DFT results

As measured, KTiO(AsO4) (Pna21) has a size of the birefringence of 0.0863 (at 1064 nm). r2SCAN meta-GGA gives KTiO(AsO4) [Pna21] (on the r2SCAN+D4 structure) (remark: of the electrons alone, at long wavelengths) an optical refractive index of 1.88 and an optical birefringence of 0.118.
Measurements on Li2GeO3 (Cmc21) find a refractive index of 1.73 (orthorhombic, at 589 nm). DFT (PBEsol) gives Li2GeO3 [Cmc21] (on the r2SCAN structure) (remark: on the structure from r²SCAN, of the electrons alone, at long wavelengths) an optical refractive index of 1.75 and an optical birefringence of 0.0445.
In experiments on ScF3 (Pm-3m), the refractive index is 1.401 (at 589 nm). RPBE predicts that ReO3-type ScF$_{3}$ (remark: of the electrons alone, at long wavelengths) has an optical refractive index of 1.49 and an optical birefringence of 0.000.
Experimentally, CdF2 (Fm-3m) has a refractive index of 1.56 (at 589 nm, 298 K). r²SCAN with independent particles and G0W0's gap, at long wavelengths predicts that fluorite CdF2 [Fm-3m] (on the r2SCAN structure) has an optical refractive index of 1.55 and an optical birefringence of 0.000.
In the lab, Na2WO4 (Fd-3m) shows a refractive index of 1.679 (powder, at 589 nm, grain immersion). r2SCAN meta-GGA gives spinel Na$_{2}$WO$_{4}$ (remark: of the electrons alone, at long wavelengths) an optical refractive index of 1.65 and an optical birefringence of 0.000.
When CdSnP2 (I-42d) is measured, the refractive index is 3.1 (chalcopyrite, at 1600 nm). PBE0 gives chalcopyrite CdSnP2 [I-42d] (remark: of the electrons alone, at long wavelengths) an optical refractive index of 3.07 and an optical birefringence of 0.0353.
As measured, InP (F-43m) has a refractive index of 3.45 (at 918 nm). r²SCANh predicts that ZB InP (remark: of the electrons alone, at long wavelengths) has an optical refractive index of 3.02 and an optical birefringence of 0.000.
r²SCAN with spin-orbit coupling predicts that chalcopyrite ZnSnAs$_{2}$ [I$\bar{4}$2d] (geometry optimized at the r²SCAN+rVV10 level) (remark: by independent particles and with the shift to HSE06's gap, at long wavelengths) has an optical refractive index of 3.54 and an optical birefringence of 0.0302.